Calculated properties

compound	symmetry	case	method	remark	result	expt.
ordered Ba<sub>0.5</sub>Sr<sub>0.5</sub>TiO<sub>3</sub>	P4/mmm, #123	-	GGA-PBE	-	volume 12.6 Å³/atom	-
GaCu<sub>3</sub>	Pm-3m, #221	lattice parameters set to Ni<sub>3</sub>Ga values	r²SCAN	-	density of states within about 0.2 eV of the Fermi level 0.261 states/eV per atom; mean Fermi velocity 11.75 10⁵ m/s	-
NiPt2	Fm-3m	-	HSE	-	magnetic moment 0.77 μB/atom	-
NiCo<sub>4</sub>Hf<sub>5</sub>	P4/mmm, #123	-	GGA-PBEsol	-	density of states within about 0.2 eV of the Fermi level 0.977 states/eV per atom; largest spin moment on one atom 0.002 μB	-
TlSc<sub>3</sub>B	Pm-3m, #221	under an applied pressure of 6 GPa	PET-OMat-S (machine-learned potential)	-	volume 19.3 Å³/atom	TlSc3B (Pm-3m) at ambient pressure: volume 18.47 Å³/atom (diffraction)
ordered W<sub>0.25</sub>Mo<sub>0.75</sub>N	P-6m2, #187	-	DFT-LDA	-	density of states within about 0.2 eV of the Fermi level 0.353 states/eV per atom	-
TiIn<sub>2</sub>CrO<sub>6</sub>	P-6m2, #187	-	DFT-LDA	-	formation energy -2.29 eV/atom	-
NbLaO<sub>4</sub>	P-4m2, #115	lattice parameters set to YNbO<sub>4</sub> values	r²SCAN	-	hole mass (harmonic mean over directions) 1.114 m_e	-
AlCu<sub>3</sub>	P4/mmm, #123	-	r²SCAN	-	density of states within about 0.2 eV of the Fermi level 0.283 states/eV per atom; mean Fermi velocity 11.21 10⁵ m/s	-
Hf2Ta3WC6	Cm	-	GGA-PBE	-	shortest distance from Hf to its first shell of neighbours 2.253 Å; longest distance from Hf to its first shell of neighbours 2.317 Å	-
SiC	P3m1, #156	+1.12% [0001]/[1-100] shear strain	GW (G0W0 from PBEsol)	-	calculated band gap 2.53 eV	unstrained SiC (21R): band gap 2.85 eV (4 K, indirect, exciton energy gap (exciton binding energy not added))
α-Rh<sub>2</sub>O<sub>3</sub>	-	+1.5% (10-10) biaxial strain, out-of-plane dimension fixed	GGA-PBEsol	-	hole mass (harmonic mean over directions) 2.169 m_e; mean in-plane stress, positive in tension 7.446 GPa	-
Fe<sub>3</sub>AsO<sub>7</sub>	R3m, #160	ferromagnetic order	GGA-PBE	-	largest spin moment on one atom 4.030 μB	-
HfZrPdPtSi₂	Pmc2₁	+1.6% biaxial strain parallel to (010)	CHGNet 0.3.0 (machine-learned potential)	-	volume 16.6 Å³/atom	-
CoVGe	P6<sub>3</sub>/mmc, #194	lattice parameters set to MnCoGe values	GGA-PBEsol	-	calculated band gap 0.00 eV	-
zinc-blende ZnS	F-43m, #216	ε<sub>biax</sub> = +3% in the (001) plane	HSE06@PBE	-	calculated smallest direct gap 2.912 eV	ZnS (sphalerite, F-43m): band gap 3.8 eV (p-type)
NbSi7C8	P3m1	-	DFT-LDA	-	volume 10.6 Å³/atom	-
CaF2-type NiSi<sub>2</sub>	-	+2% (001) biaxial strain, out-of-plane dimension fixed	GGA-PBEsol	-	density of states within about 0.2 eV of the Fermi level 0.309 states/eV per atom; mean Fermi velocity 6.819 10⁵ m/s; energy relative to the unstrained cell 10.29 meV/atom; mean in-plane stress, positive in tension 6.272 GPa	-
ordered Sn<sub>0.125</sub>Si<sub>0.875</sub>C	P3m1, #156	-1.5% uniaxial strain parallel to [11-20]	GFN1-xTB (tight binding)	-	calculated band gap 1.66 eV	-
ordered CdS<sub>0.5</sub>Se<sub>0.25</sub>Te<sub>0.25</sub>	P3m1, #156	-	PET-OMat-S (machine-learned potential)	without LO-TO splitting	highest zone-center phonon 270 cm-1	-
SnFe<sub>3</sub>	Fm-3m, #225	-	GGA-PBEsol	-	density of states within about 0.2 eV of the Fermi level 0.828 states/eV per atom; mean Fermi velocity 3.462 10⁵ m/s; spin polarisation near the Fermi level -36.57 %; largest spin moment on one atom 2.628 μB	SnFe3 (D0_19, P63/mmc): ordered moment 2.27 μB (for Fe, 77 K)
ordered SnSe<sub>0.5</sub>Te<sub>0.5</sub>	-	sheet	GGA-PBEsol	-	electron affinity 3.52 eV	-
cubic GeS	Fm-3m, #225	-	GGA-PBEsol	-	volume 19.0 Å³/atom	GeS (Pnma): volume 20.48 Å³/atom (diffraction)
ScGa2AlO6	R3	-	GGA-PBE	-	calculated smallest direct gap 3.848 eV	-